First-principles data

r²SCAN gives CrTiP2N6 in C2/c a volumetric mass density of 4.26 g/cm³ and an atomization energy per atom of 5.12 eV per atom.
PBE gives TaW2Re in Pnma a volumetric mass density of 18.75 g/cm³, a ΔE vs. competing phases of 67 meV per atom, an atomization energy per atom of 8.33 eV per atom and a D(EF) of 0.49 per eV per atom.
r²SCAN predicts that Sc6OsTe2 in P-62m has a modulus of rigidity of 18 GPa and an E of 51 GPa.
r²SCAN gives Sc2OsB2 in P4/mbm a volumetric mass density of 7.85 g/cm³, a ΔE vs. competing phases of 82 meV per atom, an atomization energy per atom of 6.34 eV per atom and a D(EF) of 0.41 per eV per atom.
r2SCAN+rVV10 predicts that NbI2Br2 in Cm has a cell volume per atom of 32.7 Å^3/atom.
r²SCAN gives BaBe2N2 in I4/mcm a volumetric mass density of 4.53 g/cm³, a ΔE vs. competing phases of -109 meV per atom and an atomization energy per atom of 4.99 eV per atom.
Experiment gives TlPbI3 (Cmcm) a volume of 40.81 Å³/atom (diffraction). r²SCAN predicts that TlPbI3 in R-3 has a cell volume per atom of 47.2 Å^3/atom.
Measurements on CsVO3 (Pbcm) find a volume of 19.11 Å³/atom (diffraction). r2SCAN+rVV10 predicts that CsVO3 in Pbcm has a cell volume per atom of 18.6 Å^3/atom.
Experiment gives NaI (Fm-3m) a volume of 33.90 Å³/atom (diffraction). PBE predicts that NaI in F-43m has a cell volume per atom of 46.0 Å^3/atom.
PBE0 gives MgBeF4 in I4_1/amd a theoretical direct gap Eg^dir of 11.04 eV and a volumetric mass density of 3.11 g/cm³.
PBE predicts that Mn2NiAl in Pmma has a volumetric mass density of 6.82 g/cm³, a ΔE vs. competing phases of 116 meV per atom, an atomization energy per atom of 4.21 eV per atom and a D(EF) of 1.12 per eV per atom.
r²SCAN gives Cu2AuZn in P4/nmm a volumetric mass density of 11.88 g/cm³, a ΔE vs. competing phases of 41 meV per atom, an atomization energy per atom of 3.24 eV per atom and a D(EF) of 0.31 per eV per atom.
In experiments on CuFeO2 (R-3m), the ordered moment is 4.4 μB (for Fe, by neutron diffraction) and the saturation moment per atom is 1.25 μB (delafossite, rhombohedral, powder, in a saturating field, 8 K, pulsed-field magnetization). r²SCAN gives delafossite CuFeO2 in R-3m a maximum magnetic moment on an individual atom of 3.86 μB, a magnetic polarization J of 0.00 T and a min(E_non-FM) − EFM of -34 meV per magnetic atom.
As measured, RbAlO2 (Fd-3m) has a volume of 15.47 Å³/atom (diffraction). r²SCAN predicts that RbAlO2 in Cmce has a cell volume per atom of 16.7 Å^3/atom.
r²SCAN gives ZrIrH7 in C2/m a total magnetic moment per atom of 0.00 Bohr magnetons per atom.
r2SCAN+U gives Li2Ti3O6 in Cmc2_1 a formation energy from the elements of -2.92 eV per atom.
HSE06 predicts that HfS2Br2 in C2/m has a theoretical bandgap energy of 2.57 eV.
r²SCAN predicts that NbVCo2Sn2 in P6_3/mmc has a cell volume per atom of 15.6 Å^3/atom.
r2SCAN+U predicts that Fe4F13 in R-3m has a cell volume per atom of 13.6 Å^3/atom.
r2SCAN+rVV10 gives Cs5AgAs2 in R-3m a theoretical bandgap energy of 1.18 eV.
r²SCAN gives CaU2TeO10 in P1 a total magnetic moment per atom of 0.00 Bohr magnetons per atom.
an optimally tuned hybrid (PBE-based, with a spin-orbit correction) gives K2LiTlCl6 in Fm-3m a theoretical energy difference ΔEg between the smallest direct and fundamental band gaps using the optimally tuned (OT) hybrid of 0.00 eV.
HSE06 gives CsPaS3 in R-3m a theoretical bandgap energy of 2.13 eV.
r²SCAN gives SrTiF4 in I41/amd a formation energy from the elements of -3.67 eV per atom.
r²SCAN gives AgCu6O8 in Fm-3m a cell volume per atom of 12.7 Å^3/atom.
r²SCAN gives TiBe in Pm-3m a modulus of rigidity of 83 GPa and an E of 205 GPa.
r2SCAN+rVV10 gives CsRb2PdF5 in P4/mbm a modulus of rigidity of 16 GPa and an E of 41 GPa.
r2SCAN+U predicts that FeCrNb2O8 in P2 has a volumetric mass density of 5.40 g/cm³ and a ΔE vs. competing phases of -1 meV per atom.
r²SCAN predicts that CaSnN2 in P6_3/mmc has a volumetric mass density of 5.93 g/cm³, a ΔE vs. competing phases of 48 meV per atom and an atomization energy per atom of 4.29 eV per atom.
r²SCAN gives Bi3ThO4F5 in P4 a total magnetic moment per atom of 0.00 Bohr magnetons per atom.
r2SCAN+U gives Sr4Mn3O9 in Cm a formation energy from the elements of -2.63 eV per atom.
r²SCAN predicts that CsAgTe in Pnma has a cell volume per atom of 46.2 Å^3/atom.